Calculations on CaNbOsGa [F-43m] with DFT (r2SCAN) (remark: without LO-TO splitting) yield a maximum zone-center phonon frequency (no LO-TO splitting) of 283 1/cm.
With DFT (PBEsol), we obtain for KAlS2 [I-42d] (keeping the KAlSe2 lattice) (remark: without LO-TO splitting) a maximum zone-center phonon frequency (no LO-TO splitting) of 393 1/cm.
With MACE-MPA-0 (machine-learned potential), we obtain for W [Pm-3n] (+2.4% biaxial strain in the (110) plane) a volume of 16.5 Å³ per atom. Experiment gives unstrained W (Pm-3n) a volume of 16.42 Å³/atom (diffraction).
Calculations on Al3P2As [I-4m2] with GFN1-xTB (tight binding) yield a volume of 21.5 Å³ per atom.
Calculations on AgInTe2 (silver indium telluride) [I-42d] (P = 2 GPa) with DFT (PBEsol) yield a volume of 31.7 Å³ per atom. In the lab, AgInTe2 (I-42d) at ambient pressure shows a volume of 33.02 Å³/atom (diffraction).
Calculations on HfTiB4 [P6/mmm] with DFT (r2SCAN) (remark: without LO-TO splitting) yield a maximum zone-center phonon frequency (no LO-TO splitting) of 863 1/cm.
Calculations on WMnFeAl [F-43m] with SCAN yield a volume of 12.1 Å³ per atom.
Calculations on Ta2Nb4Mo3W3 [I4/mmm] with PET-OMAD-S (machine-learned potential) yield a K_0 of 214 GPa.
With DFT-LDA, we obtain for YIrCoO6 [P312] (remark: not the ground state) a near-Fermi-level density of states (DOS, window half-width ≈ 0.2 eV) of 0.646 states/eV per atom, a spin polarization around the Fermi energy of -4.26 % and a maximum local spin moment of 0.914 Bohr magnetons.
Calculations on SrV2O6 [C2/m] with DFT (r2SCAN) yield a shortest O–X distance (X in the first shell) of 1.656 Å and a maximum first-shell bond length around oxygen of 2.072 Å.
Calculations on Na2MgZrSe4 [P2/m] (biaxially strained by +0.5% in the (010) plane) with HSE12 yield a calculated lowest direct bandgap of 1.750 eV.
Calculations on Ag5Cu3 [P4/mmm] with DFT (PBEsol) yield an electrical resistivity at 300 K of 2.5 μΩ cm.
With PET-MAD-S 1.6+D3(BJ) (machine-learned potential), we obtain for weberite-type La3TaO7 (ε_[010] = -1%, uniaxial) a volume of 14.7 Å³ per atom.
With GAM, we obtain for IrGe2 [Pnnm] a near-Fermi-level density of states (DOS, window half-width ≈ 0.4 eV) of 0.412 states/eV per atom.
With DFT (r2SCAN), we obtain for SnHg2Zn2Te5 [R3m] a volume of 34.2 Å³ per atom.
With MACE-MPA-0 (machine-learned potential), we obtain for pyrochlore Lu2V2O7 [Fd-3m] (P = 3 GPa) a volume of 11.1 Å³ per atom.
Calculations on Ba4ZnCd [Cmmm] (biaxially strained by -3% in the (001) plane) with DFT (r2SCAN) yield a volume of 43.7 Å³ per atom.
With DFT (PBEsol), we obtain for Sr2La2O2Te3 [C2/m] an orientationally averaged effective hole mass (harmonic average) of 0.381 m0, a Voigt–Reuss–Hill shear modulus of 18.54 GPa, an isotropic Young's modulus in the Voigt–Reuss–Hill (VRH) scheme of 48.11 GPa, a Poisson's ratio ν_H in the Hill approximation of 0.297 and a longitudinal wave velocity of the polycrystalline aggregate of 3.382 km s⁻¹.
Calculations on LuPb [Cmcm] with DFT (r2SCAN) yield a near-Fermi-level density of states (DOS, window half-width ≈ 0.2 eV) of 0.491 states/eV per atom and an average Fermi velocity of 5.614 10⁵ m/s.
With EV93, we obtain for Sb2Te2SeS [P-1] a calculated E_gap of 0.00 eV.
Calculations on Zr2MoAu [Fm-3m] (+1% biaxial strain in the (001) plane) with HISS yield a frequency of the lowest Γ-point optical mode (negative values denote imaginary frequencies) of 128.6 1/cm.
With PET-OMat-S (machine-learned potential), we obtain for Sr2BN2Br [R-3m] an average lattice thermal conductivity at 300 K of 3.964 W/(m·K), a lattice thermal conductivity perpendicular to the c axis at 300 K of 4.858 W/(m·K), a phonon thermal conductivity along the c-axis at 300 K of 2.175 W/(m·K) and a direction-averaged lattice contribution to the thermal conductivity at 300 K with every element isotopically pure of 4.001 W/(m·K).
Calculations on MgCdO2 [Pmmn] with mBJ yield an orientationally averaged effective hole mass (harmonic average) of 1.413 m0.
With r2SCAN+SOC, we obtain for K3InBr4 [I4/mmm] a volume of 36.2 Å³ per atom.